Simulation summary

## KICl2 (space group R-3m, No. 166)
HSE03 results
volume: 33.8 Å³/atom
lab value: KICl2 (P21/c): volume 33.47 Å³/atom (diffraction)

## Hf2TiS2Se4 (space group P3m1), -4.5% biaxial strain in the (0001) plane, other dimensions held
MGGAC results
density of states within about 0.2 eV of the Fermi level: 0.107 states/eV per atom

## Pd2CuCo9 (space group Immm, No. 71)
PBEsol results
formation energy: 0.10 eV/atom

## TlAt (space group Fm-3m, No. 225)
PBEsol+SOC results
remark: without LO-TO splitting
highest zone-center phonon: 44 cm-1

## W2Mo (space group Cmme, No. 67), fixed TaW2 cell
HSE06 results
calculated band gap: 0.00 eV

## AlIn4P5 (space group Imm2, No. 44)
PET-OMAD-S (machine-learned potential) results
formation energy: -0.27 eV/atom

## AuAg3Ca2 (space group R-3m, No. 166)
PBEsol results
lowest optical phonon at the zone centre (negative if imaginary): 59.23 cm⁻¹

## BaPdGe2 (space group R-3m)
r2SCAN results
resistivity times mean free path, ρλ (in the basal plane): 17.28 10⁻¹⁶ Ω m²
resistivity times mean free path, ρλ (along c): 39.90 10⁻¹⁶ Ω m²

## ZnCd2CaTe4 (space group R3m, No. 160)
r2SCAN results
lowest optical phonon at the zone centre (negative if imaginary): 14.06 cm⁻¹
mean electronic relative permittivity: 6.569
long-wavelength refractive index (mean over directions): 2.563

## VMgO3 (space group Cmcm, No. 63), -3% axial strain in the [001] direction
r2SCAN results
magnetic moment: 0.20 μB/atom

## RhAg2CsCl6 (space group R-3, No. 148)
PBEsol results
formation energy: -0.89 eV/atom

## Cd2Pb4S3Se3 (space group C2/m, No. 12), +0.75% axial strain in the [010] direction
PBEsol results
volume: 25.1 Å³/atom

## PbCdAg2Te4 (space group I-42m, No. 121)
HSEsol results
remark: without LO-TO splitting
highest zone-center phonon: 155 cm-1

## Pt2Sr3BaI2 (space group Pm, No. 6)
HSE06 results
volume: 34.2 Å³/atom

## TiScP2 (space group P4/mmm, No. 123)
rev-vdW-DF2 results
volume: 16.8 Å³/atom

## rhombohedral Ni3Se2 (space group R32)
WC results
density of states within about 0.2 eV of the Fermi level: 0.448 states/eV per atom

## Al3Pd4 (space group Immm, No. 71)
HSE06 results
formation energy: -0.89 eV/atom

## Li4K2PSb (space group Pmm2, No. 25)
PBEsol results
electron effective mass: 0.27 m_e

## PdRh2Mg6 (space group P-3m1, No. 164)
rMS-RPBEl results
volume: 17.2 Å³/atom

## Ti3WCN (space group Amm2, No. 38)
PET-MAD-S 1.6 (machine-learned potential) results
formation energy: -0.93 eV/atom

## Ni2YbSi2 (space group I4/mmm, No. 139)
r2SCAN+rVV10 results
remark: doubtful: it includes the strain energy of another functional's geometry
formation energy: -0.79 eV/atom

## Ga4HgSb4S (space group R3m, No. 160)
HSE06 results
calculated band gap: 0.44 eV

## Al4AsSb3 (space group Amm2, No. 38)
DD-RSH-CAM results
calculated smallest direct gap: 1.026 eV

## Pt10WMo (space group C2/m, No. 12)
TPSS results
density of states within about 0.4 eV of the Fermi level: 0.978 states/eV per atom